[HSE06] RhPtZnGa [Pmmm]: atomic volume = 14 Å³/atom
[r2SCAN] ScRhIr2 [No. 123]: atomic volume = 15 Å³/atom
[MS-B86bl] HfZr2N2 [No. 71]: atomic volume = 14 Å³/atom
[PET-OMat-S (machine-learned potential)] Al3NAs2 [No. 156]: atomic volume = 19 Å³/atom
[GFN1-xTB (tight binding)] SiGe [No. 166]: atomic volume = 23 Å³/atom
[r2SCAN] Mg3BeAs2O [No. 123]: atomic volume = 19 Å³/atom
[r2SCAN] Cs3TeO4F [P-43m], +3% biaxial strain in the (111) plane: atomic volume = 27 Å³/atom
[r²SCAN+SOC] Ga [Cmcm]: atomic volume = 18 Å³/atom [lab value: volume 18.68 Å³/atom (257 K, diffraction)]
[PBEsol] CaCu2Sn2 [No. 12], -1% uniaxial strain along [001]: atomic volume = 21 Å³/atom
[PET-MAD-S 1.6 (machine-learned potential)] Sn5C4Si3 [No. 156]: atomic volume = 18 Å³/atom
[vdW-DF3-opt2] PtPdAgSb [No. 216]: atomic volume = 17 Å³/atom
[PBEsol] Rb2KIrF6 [No. 225]: atomic volume = 18 Å³/atom
[PBEsol] Ca2ScNbO6 [No. 225]: atomic volume = 13 Å³/atom
[PBEsol] Mg3ZnO4 [No. 166], +0.8% uniaxial strain along [1-100]: atomic volume = 9 Å³/atom
[r²SCAN+rVV10] PdSe2F [C2221], +1% uniaxial strain along [100]: atomic volume = 19 Å³/atom
[r2SCAN] NbW3 [Immm], at 4 GPa: atomic volume = 16 Å³/atom